At the HSE06 level, Rb2CdSiSe4 in I-42m, tetragonal shows a calculated E_g (direct) of 3.43 eV. In the lab, Zn2SiO4 (R-3) shows a formation enthalpy of -1643.1 kJ/mol (298 K). At the r²SCAN level, Zn2SiO4-III in Pnma shows a formation enthalpy of -2.2 eV atom⁻¹. At the Boltzmann equation in r²SCAN+rVV10 level, Hg3SeS2 in Fdd2, orthorhombic shows an average frequency-normalised phonon linewidth at 300 K (Boltzmann transport, r2SCAN) of 21.05 %. In the lab, Zr2Se (Pnnm) shows a volume of 19.91 Å³/atom (diffraction). According to r²SCAN, Zr2Se in P6_3/mmc, hexagonal has an average volume per atom of 22 Å³/atom. At the HSE06 level, chalcopyrite lithium indium ditelluride in I-42d, tetragonal shows a lattice thermal conductivity along the a axis at 300 K from the Boltzmann transport equation with HSE06 of 4.95 W/m·K, a κ_ph,b (300 K, HSE06 BTE) of 4.95 W/m·K, a phonon thermal conductivity along c at 300 K from Boltzmann transport calculations with the HSE06 hybrid functional of 7.01 W/m·K, a phonon MFP at 50% of cumulative κ_L at 300 K from the HSE06 Boltzmann transport equation of 150.6 nm, a mean phonon thermal conductivity κ_ph at 300 K for isotopically pure material (Boltzmann transport, HSE06) of 5.75 W/m·K and a proportion of heat-carrying phonon scattering due to 4-phonon interactions at 300 K (Peierls-Boltzmann equation, HSE06 hybrid functional) of 22.1 %. According to r²SCAN, the (100) surface of CuMgInTe3 in Cm (remark: may be polar) has a γ_surf of 0.4 J/m2. At the r²SCAN+U+rVV10 level, LuWO4 in P-1, triclinic shows a formation enthalpy of -2.9 eV atom⁻¹. According to Meep, on r²SCAN, DyCo12B6 in R-3m, rhombohedral has a wire-grid polarizer extinction ratio at 193 nm of 22.5 dB and an optical transmission through the wire-grid polarizer (WGP) at 193 nm of 30 %. According to r²SCAN, Ag2MgSiTe4(121) in I-4, tetragonal (remark: may be polar) has a γ_surf of 0.4 J/m2. According to r²SCAN+rVV10, spinel tricobalt tetraselenide in Fd-3m, cubic (remark: the magnetic order is undecided) has a magnetic moment of 0.0 μB per atom. At the r²SCAN level, ordered Sc1.5Ga0.5N in P6_3/mmc, hexagonal shows a magnetic moment of 0.0 μB per atom. At the r²SCAN level, Pb2ZrTiO6 in Fm-3m shows a magnetic moment of 0.0 μB per atom. According to DD-r²SCANH with spin-orbit coupling, CaCd3O4 in Imm2, orthorhombic has a lowest direct band-to-band transition energy minus band gap in DD-r2SCANH of 0.32 eV. According to r²SCAN+rVV10, Ag2BeSiS4 in I-4, tetragonal has a bulk modulus of 78 GPa. At the PBEsol level, Li6Sr5 in Cmmm, orthorhombic shows a bulk modulus of 14 GPa. At the r²SCAN level, Mg2NiIn8 in P4/mmm, tetragonal shows an average volume per atom of 23 Å³/atom.